Computed values

Crystal & Symmetry & System & Method & Remark & Theoretical band gap [eV] & measured \\
\hline
In$_4$Sb$_3$P & No. 25 & - & HSE & without spin-orbit coupling & 0.2 & - \\
4H-barium ruthenate & No. 194 & nonmagnetic calculation & r²SCAN & - & 0.0 & - \\
SrCaCl$_2$F$_2$ & No. 129 & - & r²SCAN+rVV10 & - & 6.0 & - \\
lithium orthoantimonate (Li$_3$SbO$_4$) & No. 13 & - & HSE & - & 5.2 & - \\
Li3BO3 & P21/c & - & HSE & - & 7.3 & - \\
CaMn$_2$As$_2$ & No. 164 & - & r²SCAN & - & 0.4 & - \\
Mg$_2$ZnTe$_3$ & No. 9 & - & GW (G0W0 from HSE06) & - & 3.6 & - \\
potassium arsenite (KAsO$_2$) & No. 9 & - & HSE & - & 4.4 & - \\
rock-salt barium selenide & No. 225 & - & r²SCANh & - & 2.9 & band gap 3.58 eV \\
Ba$_3$Mo$_2$O$_8$ & No. 5 & - & r²SCAN+U & - & 1.6 & - \\
Bi2GeS4 & R-3m & - & HSE & - & 1.1 & - \\
CaSb2Te4 & R-3m & - & r²SCAN+rVV10 & - & 0.7 & - \\
Mg$_2$CdZn$_2$Te$_5$ & No. 119 & - & HSE & - & 2.3 & - \\
SrCaYRuO$_6$ & No. 7 & - & HSE & - & 2.8 & - \\
2H-YCuO2 & P63/mmc & - & r²SCAN & - & 3.0 & YCuO2 (phase not stated): optical gap 3.5 eV \\
silicon arsenide (SiAs) & No. 160 & - & HSE & - & 1.3 & SiAs (C2/m): band gap 1.45 eV (powder, diffuse reflectance) \\